Calculated properties

In the lab, Ti (P63/mmc) shows a shear modulus of 43.8 GPa (293 K, isotropic aggregate). In the lab, Ti (hcp, P63/mmc) shows a Young's modulus of 117 GPa. When Ti (titanium) (Fm3̄m, No. 225) is calculated with EAM (force field), the Voigt–Reuss–Hill shear modulus is 34.04 GPa, the Young's modulus (Voigt–Reuss–Hill average) is 91.57 GPa, the elastic constant C11 is 119.9 GPa, the elastic constant C12 is 87.86 GPa and the elastic constant C44 is 56.02 GPa.

When ordered Sn₀.₁₂₅Si₀.₈₇₅ (P4̄m2, No. 115) (on the lattice of GeSi7) is calculated with SevenNet-0 (machine-learned potential), the Voigt–Reuss–Hill shear modulus is 40.66 GPa, the Young's modulus (Voigt–Reuss–Hill average) is 107.8 GPa, the elastic constant C11 is 166.3 GPa, the elastic constant C12 is 68.41 GPa, the elastic constant C13 is 81.57 GPa and the elastic constant C33 is 135.8 GPa.

When La2FeCoO6 (P-1) is calculated with MACE-MPA-0 (machine-learned potential), the Voigt–Reuss–Hill shear modulus is 40.02 GPa, the Young's modulus (Voigt–Reuss–Hill average) is 109.0 GPa, the Poisson's ratio (Voigt–Reuss–Hill average) is 0.362, the longitudinal sound velocity v_l (polycrystalline) is 5.301 km/s, the S-wave velocity of the polycrystalline material is 2.468 km/s and the θ_D from the mean sound velocity is 358.0 K.

In the lab, CoF2 (P42/mnm) shows a shear modulus of 39.22 GPa (rutile, 298 K, Hill average from single-crystal elastic constants, resonance), a Poisson's ratio of 0.347 (rutile, 298 K, Hill average from single-crystal elastic constants, ultrasonic pulse), a longitudinal speed of sound of 5.44 km/s (rutile, polycrystal), a transverse speed of sound of 2.92 km/s (rutile, polycrystal) and a Debye temperature of 428 K (from elastic constants). When rutile cobalt(II) fluoride is calculated with PET-OMat-S (machine-learned potential), the Voigt–Reuss–Hill shear modulus is 36.27 GPa, the Young's modulus (Voigt–Reuss–Hill average) is 96.72 GPa, the Poisson's ratio (Voigt–Reuss–Hill average) is 0.334, the longitudinal sound velocity v_l (polycrystalline) is 5.724 km/s, the S-wave velocity of the polycrystalline material is 2.861 km/s and the θ_D from the mean sound velocity is 416.1 K.

When Ge3SSe2 (P-3m1) is calculated with DFT (PBE), the Voigt–Reuss–Hill shear modulus is 44.91 GPa, the Young's modulus (Voigt–Reuss–Hill average) is 108.0 GPa, the elastic constant C11 is 116.4 GPa, the elastic constant C12 is 25.40 GPa, the elastic constant C13 is 39.77 GPa and the elastic constant C33 is 101.8 GPa.

We ran MACE-MPA-0 (machine-learned potential) on ordered CuS₀.₆Se₀.₄ (R3m, No. 160) and found that its Voigt–Reuss–Hill shear modulus is 19.02 GPa, its Young's modulus (Voigt–Reuss–Hill average) is 52.35 GPa, its elastic constant C11 is 94.47 GPa, its elastic constant C12 is 61.09 GPa, its elastic constant C13 is 50.95 GPa and its elastic constant C33 is 119.6 GPa.

We ran SevenNet-0 (machine-learned potential) on GeO₆Sn₂Zn (R3, No. 146) (remark: doubtful: it relaxed to a cell whose proportions differ from the given one's by over 8%) and found that its Voigt–Reuss–Hill shear modulus is 13.79 GPa, its Young's modulus (Voigt–Reuss–Hill average) is 36.24 GPa, its elastic constant C11 is 143.8 GPa, its elastic constant C12 is 60.59 GPa, its elastic constant C13 is 9.24 GPa and its elastic constant C33 is 14.00 GPa.

When In2GaAsSb2 (Pmn21) is calculated with PET-OMat-S (machine-learned potential), the Voigt–Reuss–Hill shear modulus is 23.05 GPa, the Young's modulus (Voigt–Reuss–Hill average) is 58.58 GPa, the Poisson's ratio (Voigt–Reuss–Hill average) is 0.271, the H_V (empirical estimate) is 3.480 GPa, the longitudinal sound velocity v_l (polycrystalline) is 3.699 km/s and the S-wave velocity of the polycrystalline material is 2.074 km/s.

When Hg3SeTe2 (Imm2) is calculated with DFT (PBEsol), the Voigt–Reuss–Hill shear modulus is 14.20 GPa, the Young's modulus (Voigt–Reuss–Hill average) is 38.52 GPa, the Poisson's ratio (Voigt–Reuss–Hill average) is 0.356, the longitudinal sound velocity v_l (polycrystalline) is 2.833 km/s, the S-wave velocity of the polycrystalline material is 1.338 km/s and the θ_D from the mean sound velocity is 140.2 K.

When MgCl2 (Pnnm) is calculated with PET-OMAD-S (machine-learned potential), the Voigt–Reuss–Hill shear modulus is 20.26 GPa, the Young's modulus (Voigt–Reuss–Hill average) is 50.32 GPa, the Poisson's ratio (Voigt–Reuss–Hill average) is 0.242, the longitudinal sound velocity v_l (polycrystalline) is 4.915 km/s, the S-wave velocity of the polycrystalline material is 2.867 km/s and the θ_D from the mean sound velocity is 341.1 K.

When CGe₇ (C2/m, No. 12) is calculated with PET-OMAD-S (machine-learned potential), the Voigt–Reuss–Hill shear modulus is 47.15 GPa, the Young's modulus (Voigt–Reuss–Hill average) is 117.7 GPa, the Poisson's ratio (Voigt–Reuss–Hill average) is 0.248, the H_V (empirical estimate) is 7.120 GPa, the longitudinal sound velocity v_l (polycrystalline) is 5.063 km/s and the S-wave velocity of the polycrystalline material is 2.932 km/s.

Experiment gives unstrained ZrN (Fm-3m) a C11 of 471 GPa (295 K, neutron scattering), a C12 of 88 GPa (295 K, neutron scattering) and a C44 of 138 GPa (295 K, neutron scattering). Experiment gives unstrained ZrN (NaCl type, Fm-3m) a shear modulus of 159 GPa. Experiment gives unstrained ZrN (fcc, Fm-3m) a Young's modulus of 510 GPa. We ran PET-MAD-S 1.6 (machine-learned potential) on ZrN (zirconium nitride) (Fm3̄m, No. 225) (on the lattice of InN) and found that its Voigt–Reuss–Hill shear modulus is 124.2 GPa, its Young's modulus (Voigt–Reuss–Hill average) is 307.8 GPa, its elastic constant C11 is 425.9 GPa, its elastic constant C12 is 82.15 GPa and its elastic constant C44 is 99.70 GPa.